formula & symmetry & theory & result & experiment \\
\hline
α-La2S3 & - & r2SCAN+D4 & longitudinal sound speed 4.99 km s⁻¹; S-wave velocity V_S 2.69 km s⁻¹; Debye characteristic temperature 305 K & Debye temperature 317 K (α) \\
rocksalt LaS & - & SCAN & ω_TO(Γ) 257 cm-1 & - \\
huntite-type GdFe3(BO3)4 & - & PBE & cell parameter a 9.638 angstrom; c 7.692 angstrom & a = 9.52, c = 7.544 Å (297 K, diffraction) \\
Ce15B8N25 & R-3c & RPBE & net magnetic moment μ 0.14 μB/atom & - \\
zircon-type LuPO4 & - & AM05 & cell parameter a 6.828 angstrom; c 5.946 angstrom & a = 6.798, c = 5.961 Å (zircon) \\
rhombohedral BiI3 & - & HSEsol & cell parameter a 7.576 angstrom; c 21.163 angstrom & a = 7.52, c = 20.7 Å \\
rutile MgF2 & P42/mnm & r²SCAN & K_0 108 GPa & bulk modulus 99.57 GPa (rutile, polycrystal, 298 K, isothermal, ultrasonic pulse) \\
Mn3B4 & Immm & PBE0 & formation energy -0.12 eV atom⁻¹ & formation enthalpy -236.4 kJ/mol (orthorhombic, 298 K) \\